{"formula": "rhombohedral RbScTe2", "sg": "R-3m", "xc": "PET-MAD-S 1.6 (machine-learned potential)", "C44 [GPa]": 22.54, "Poisson's ratio (Hill)": 0.234, "longitudinal acoustic velocity (polycrystalline average) [km s⁻¹]": 3.592, "polycrystalline transverse sound velocity [km s⁻¹]": 2.116, "θ_D from the mean sound velocity [K]": 215.1}
{"formula": "hexagonal ZnZr3", "sg": "P-6m2", "xc": "PET-OMat-S (machine-learned potential)", "C44 [GPa]": 22.93, "Poisson's ratio (Hill)": 0.377, "longitudinal acoustic velocity (polycrystalline average) [km s⁻¹]": 4.080, "polycrystalline transverse sound velocity [km s⁻¹]": 1.813, "θ_D from the mean sound velocity [K]": 218.0}
{"formula": "cubic AlAuTi", "sg": "F-43m", "xc": "r²SCAN", "C44 [GPa]": 77.07, "Poisson's ratio (Hill)": 0.298, "longitudinal acoustic velocity (polycrystalline average) [km s⁻¹]": 5.132, "polycrystalline transverse sound velocity [km s⁻¹]": 2.753, "θ_D from the mean sound velocity [K]": 345.4}
{"formula": "rhombohedral CSi13", "sg": "R3m", "xc": "PET-OMat-S (machine-learned potential)", "C44 [GPa]": 57.44, "Poisson's ratio (Hill)": 0.231, "H_V (empirical estimate) [GPa]": 9.013, "longitudinal acoustic velocity (polycrystalline average) [km s⁻¹]": 8.503, "polycrystalline transverse sound velocity [km s⁻¹]": 5.032, "θ_D from the mean sound velocity [K]": 622.2}
{"formula": "LiNbO3-type magnesium titanium trioxide", "sg": "R3c", "xc": "PET-OMAD-S (machine-learned potential)", "C44 [GPa]": 65.30, "Poisson's ratio (Hill)": 0.310, "longitudinal acoustic velocity (polycrystalline average) [km s⁻¹]": 8.179, "polycrystalline transverse sound velocity [km s⁻¹]": 4.293, "θ_D from the mean sound velocity [K]": 660.5, "observed": "MgTiO3 (R-3): Debye temperature = 687 K (from elastic constants, from the density and sound velocities measured by Liebermann); MgTiO3 (ilmenite structure, R-3): longitudinal speed of sound = 8.38 km/s (polycrystal), transverse speed of sound = 4.49 km/s (polycrystal)"}
{"formula": "rhombohedral AuK5P2", "sg": "R-3m", "xc": "MACE-MPA-0+D3(BJ) (machine-learned potential)", "C44 [GPa]": 4.73, "Poisson's ratio (Hill)": 0.328, "longitudinal acoustic velocity (polycrystalline average) [km s⁻¹]": 3.366, "polycrystalline transverse sound velocity [km s⁻¹]": 1.702, "θ_D from the mean sound velocity [K]": 186.6}
{"formula": "trigonal AlFe3Ni2", "sg": "P3m1", "xc": "PET-OMat-S (machine-learned potential)", "C44 [GPa]": 83.98, "Poisson's ratio (Hill)": 0.168, "longitudinal acoustic velocity (polycrystalline average) [km s⁻¹]": 5.545, "polycrystalline transverse sound velocity [km s⁻¹]": 3.502, "θ_D from the mean sound velocity [K]": 514.3}
{"formula": "tetragonal MoN6Ti5", "sg": "P4/mmm", "xc": "PET-OMat-S (machine-learned potential)", "C44 [GPa]": 93.74, "Poisson's ratio (Hill)": 0.293, "longitudinal acoustic velocity (polycrystalline average) [km s⁻¹]": 8.695, "polycrystalline transverse sound velocity [km s⁻¹]": 4.708, "θ_D from the mean sound velocity [K]": 733.5}
{"formula": "rhombohedral CsSbZn", "sg": "R3m", "xc": "PET-OMat-S (machine-learned potential)", "C44 [GPa]": 1.30, "Poisson's ratio (Hill)": 0.317}
{"formula": "hexagonal PdSiZr", "sg": "P-62m", "xc": "MACE-MPA-0 (machine-learned potential)", "C44 [GPa]": 118.9, "Poisson's ratio (Hill)": 0.281, "longitudinal acoustic velocity (polycrystalline average) [km s⁻¹]": 5.830, "polycrystalline transverse sound velocity [km s⁻¹]": 3.218, "θ_D from the mean sound velocity [K]": 418.8}
{"formula": "rhombohedral HgMgS2", "sg": "R3m", "xc": "PET-OMAD-S+D3(BJ) (machine-learned potential)", "C44 [GPa]": 12.76, "Poisson's ratio (Hill)": 0.395, "longitudinal acoustic velocity (polycrystalline average) [km s⁻¹]": 3.927, "polycrystalline transverse sound velocity [km s⁻¹]": 1.637, "θ_D from the mean sound velocity [K]": 193.4}
{"formula": "tetragonal Al4Cu2Ni", "sg": "I4/mmm", "xc": "MACE-MPA-0 (machine-learned potential)", "C44 [GPa]": 72.34, "Poisson's ratio (Hill)": 0.326, "longitudinal acoustic velocity (polycrystalline average) [km s⁻¹]": 6.151, "polycrystalline transverse sound velocity [km s⁻¹]": 3.124, "θ_D from the mean sound velocity [K]": 430.6}
{"formula": "tetragonal AuPtSc", "sg": "I4mm", "xc": "PET-OMat-S (machine-learned potential)", "C44 [GPa]": 49.65, "Poisson's ratio (Hill)": 0.367}
{"formula": "HfCoGe2Si2", "sg": "R3m", "xc": "SevenNet-l3i5 (machine-learned potential)", "C44 [GPa]": 59.69, "Poisson's ratio (Hill)": 0.366, "longitudinal acoustic velocity (polycrystalline average) [km s⁻¹]": 4.982, "polycrystalline transverse sound velocity [km s⁻¹]": 2.290, "θ_D from the mean sound velocity [K]": 301.3}
{"formula": "InGa3Sb4", "sg": "R3m", "xc": "PET-MAD-S 1.6 (machine-learned potential)", "C44 [GPa]": 22.99, "Poisson's ratio (Hill)": 0.262, "H_V (empirical estimate) [GPa]": 3.888, "longitudinal acoustic velocity (polycrystalline average) [km s⁻¹]": 3.801, "polycrystalline transverse sound velocity [km s⁻¹]": 2.157, "θ_D from the mean sound velocity [K]": 228.8}
{"formula": "rhombohedral Al4InP5", "sg": "R3m", "xc": "PET-OMat-S (machine-learned potential)", "C44 [GPa]": 38.52, "Poisson's ratio (Hill)": 0.263, "H_V (empirical estimate) [GPa]": 6.558, "longitudinal acoustic velocity (polycrystalline average) [km s⁻¹]": 6.867, "polycrystalline transverse sound velocity [km s⁻¹]": 3.894, "θ_D from the mean sound velocity [K]": 460.8}
{"formula": "hexagonal CaNiSi2", "sg": "P63/mmc", "xc": "MACE-MPA-0 (machine-learned potential)", "C44 [GPa]": 42.76, "Poisson's ratio (Hill)": 0.274, "longitudinal acoustic velocity (polycrystalline average) [km s⁻¹]": 6.536, "polycrystalline transverse sound velocity [km s⁻¹]": 3.648, "θ_D from the mean sound velocity [K]": 466.6}
{"formula": "tetragonal AlNbNiRu", "sg": "P4mm", "xc": "MACE-MPA-0 (machine-learned potential)", "C44 [GPa]": 69.51, "Poisson's ratio (Hill)": 0.362, "longitudinal acoustic velocity (polycrystalline average) [km s⁻¹]": 5.783, "polycrystalline transverse sound velocity [km s⁻¹]": 2.689, "θ_D from the mean sound velocity [K]": 371.6}
{"formula": "tetragonal CaHO2V", "sg": "P4/mmm", "xc": "SevenNet-l3i5 (machine-learned potential)", "remark": "not the ground state; doubtful: it relaxed to a cell whose proportions differ from the given one's by over 8%", "C44 [GPa]": 22.05, "Poisson's ratio (Hill)": 0.387, "longitudinal acoustic velocity (polycrystalline average) [km s⁻¹]": 7.555, "polycrystalline transverse sound velocity [km s⁻¹]": 3.239, "θ_D from the mean sound velocity [K]": 485.6}
{"formula": "hexagonal Hf3Zr", "sg": "P-6m2", "xc": "PET-OMat-S (machine-learned potential)", "C44 [GPa]": 45.88, "Poisson's ratio (Hill)": 0.279, "longitudinal acoustic velocity (polycrystalline average) [km s⁻¹]": 3.869, "polycrystalline transverse sound velocity [km s⁻¹]": 2.141, "θ_D from the mean sound velocity [K]": 251.0}
{"formula": "LiHfPdIn", "sg": "F-43m", "xc": "PBEsol", "C44 [GPa]": 96.09, "Poisson's ratio (Hill)": 0.269, "longitudinal acoustic velocity (polycrystalline average) [km s⁻¹]": 4.546, "polycrystalline transverse sound velocity [km s⁻¹]": 2.554, "θ_D from the mean sound velocity [K]": 331.4}
{"formula": "ScAlSi", "sg": "P-62m", "xc": "PET-OMAD-S (machine-learned potential)", "C44 [GPa]": 61.18, "Poisson's ratio (Hill)": 0.272, "longitudinal acoustic velocity (polycrystalline average) [km s⁻¹]": 7.019, "polycrystalline transverse sound velocity [km s⁻¹]": 3.929, "θ_D from the mean sound velocity [K]": 508.7}
{"formula": "tetragonal hafnium germanate", "sg": "I41/amd", "xc": "PET-OMAD-S (machine-learned potential)", "C44 [GPa]": 89.64, "Poisson's ratio (Hill)": 0.316, "longitudinal acoustic velocity (polycrystalline average) [km s⁻¹]": 6.580, "polycrystalline transverse sound velocity [km s⁻¹]": 3.416, "θ_D from the mean sound velocity [K]": 504.1}
{"formula": "hexagonal Al5Zn", "sg": "P-6m2", "xc": "PET-MAD-S 1.6 (machine-learned potential)", "C44 [GPa]": 6.73, "Poisson's ratio (Hill)": 0.399}
{"formula": "half-Heusler CoSnV", "xc": "r²SCAN", "C44 [GPa]": 49.91, "Poisson's ratio (Hill)": 0.327, "longitudinal acoustic velocity (polycrystalline average) [km s⁻¹]": 5.593, "polycrystalline transverse sound velocity [km s⁻¹]": 2.833, "θ_D from the mean sound velocity [K]": 375.6}
{"formula": "tetragonal Ge2S8SiSn", "sg": "P-4", "xc": "PET-OMat-S (machine-learned potential)", "C44 [GPa]": 23.33, "Poisson's ratio (Hill)": 0.181, "longitudinal acoustic velocity (polycrystalline average) [km s⁻¹]": 3.537, "polycrystalline transverse sound velocity [km s⁻¹]": 2.207, "θ_D from the mean sound velocity [K]": 243.8}
{"formula": "trigonal CdMg4O6Zn", "sg": "P-3m1", "xc": "SevenNet-0+D3(BJ) (machine-learned potential)", "C44 [GPa]": 64.67, "Poisson's ratio (Hill)": 0.289, "longitudinal acoustic velocity (polycrystalline average) [km s⁻¹]": 7.025, "polycrystalline transverse sound velocity [km s⁻¹]": 3.825, "θ_D from the mean sound velocity [K]": 588.1}
{"formula": "tetragonal AgTaZr", "sg": "P4/nmm", "xc": "PET-OMAD-S (machine-learned potential)", "C44 [GPa]": 59.43, "Poisson's ratio (Hill)": 0.340, "longitudinal acoustic velocity (polycrystalline average) [km s⁻¹]": 4.096, "polycrystalline transverse sound velocity [km s⁻¹]": 2.016, "θ_D from the mean sound velocity [K]": 254.1}
{"formula": "Nb3S2", "sg": "I4/mmm", "xc": "HSE06+D3(BJ)", "C44 [GPa]": 75.34, "Poisson's ratio (Hill)": 0.245}
{"formula": "AsSBr", "sg": "P63mc", "xc": "PET-OMat-S+D3(BJ) (machine-learned potential)", "C44 [GPa]": 9.75, "Poisson's ratio (Hill)": 0.272}
{"formula": "LiInO2", "sg": "R-3m", "xc": "MACE-MPA-0 (machine-learned potential)", "C44 [GPa]": 29.49, "Poisson's ratio (Hill)": 0.302, "longitudinal acoustic velocity (polycrystalline average) [km s⁻¹]": 5.172, "polycrystalline transverse sound velocity [km s⁻¹]": 2.752, "θ_D from the mean sound velocity [K]": 407.9}
{"formula": "rhombohedral In2S2Se", "sg": "R-3m", "xc": "LDA", "C44 [GPa]": 17.86, "Poisson's ratio (Hill)": 0.264, "m_h* (harmonic average over directions) [m_e]": 0.844}